Computed values

| Crystal | Symmetry | System | Functional | Remark | Result | lab value |
|---|---|---|---|---|---|---|
| LiSr2AgAs2 | #187 | - | DFT-HSE06 | - | calculated smallest direct gap 0.977 eV; hole mass (harmonic mean over directions) 0.135 m_e | - |
| cuprite Cu2O | - | at 2 gigapascals | DFT-HSE06 | - | calculated band gap 2.0 eV | Cu2O (Pn-3m) at ambient pressure: band gap = 2.2 eV (0 K) |
| geikielite (MgTiO3) | #148 | -4.5% strain applied along the [0001] axis | DFT-HSE06 | - | calculated band gap 5.1 eV | unstrained MgTiO3 (R-3): band gap = 3.7 eV (298 K) |
| InGaN2 | #156 | -1% strain applied along the [0001] axis | DFT-HSE06 | - | calculated smallest direct gap 1.532 eV; energy relative to the unstrained cell 1.181 meV/atom; uniaxial stress, positive in tension -2.752 GPa | In0.5Ga0.5N (alloy, wurtzite, P63mc): band gap = 1.75 eV (film, 295 K, optical absorption) |
| Sn6STe5 | P-3m1 | -4.5% biaxial strain in the (10-10) plane | DFT (LDA) | doubtful: differences from other cells or methods may come from unequal k-meshes, smearings or other settings; without LO-TO splitting | highest zone-center phonon frequency 202 cm⁻¹ | - |
| Ca2Ge | Fm-3m | +0.75% biaxial strain in the (001) plane | LC-ωPBE | - | calculated smallest direct gap 5.062 eV | - |
| Mg3ZnTe4 | P-43m | +1.5% biaxial strain in the (111) plane | DFT-PBEsol | - | energy relative to the unstrained cell 3.018 meV/atom; mean in-plane stress, positive in tension 1.000 GPa | - |
| TiSiC2 | P3m1 | -3% uniaxial strain along [0001] | PET-MAD-S 1.6 (machine-learned potential) | - | energy relative to the unstrained cell 5.449 meV/atom; uniaxial stress, positive in tension -4.567 GPa | - |
| TaNb2AsBi2 | Imm2 | - | DFT (LDA) | doubtful: it includes the strain energy of another functional's geometry | formation energy 0.1 eV per atom | - |
| Sc4Zr2Pd5Pt | #12 | - | DFT-PBEsol | - | formation energy -0.8 eV per atom | - |
| Y2ZnFe3 | #166 | - | DFT-PBEsol | - | density of states within about 0.2 eV of the Fermi level 0.978 states/eV per atom; spin polarisation near the Fermi level -37.13 %; shear modulus (Hill average) 43.22 GPa; Young's modulus (Hill average) 114.3 GPa; elastic constant C11 176.9 GPa; elastic constant C12 78.04 GPa | - |
| LiTaN2 | #166 | - | SevenNet-0 (machine-learned potential) | - | formation energy -1.1 eV per atom | - |